Calculated properties

## GeH6NiO6 (space group P-1)
r2SCAN+U results
mean atomic volume: 7.3 Å3/atom

## Hf15O48Sr16Te (space group P1), compare: mixture
PBEsol against the same mixture relaxed again results
ΔE vs. competing-phase mixture (PBEsol): 14 meV per atom

## Cd14SiTe16 (space group I-42m)
r2SCAN+rVV10 results
heat of formation: -0.43 eV per atom

## Cr7Nb5O24 (space group Cmm2), (1 0 0) slab
DFT-r2SCAN results
work function φ: 6.14 eV

## rock-salt OZn (space group Fm-3m)
DFT-HSE06 results
mean atomic volume: 9.8 Å3/atom
experiment: OZn (P63mc): volume 11.90 Å³/atom (298 K, diffraction)

## Ho5Ru2Te2 (space group Cmce)
r2SCAN+rVV10 results
heat of formation: -0.92 eV per atom

## InMg2Sc7Se2Te14Ti (space group R3m)
r2SCAN+rVV10 results
calculated density: 4.92 g/cc
energy above the lowest-energy combination of other phases: 26 meV per atom
cohesive energy: 4.24 eV per atom

## CaRhAl (space group Pnma), (101) surface
DFT-r2SCAN results
work function φ: 2.84 eV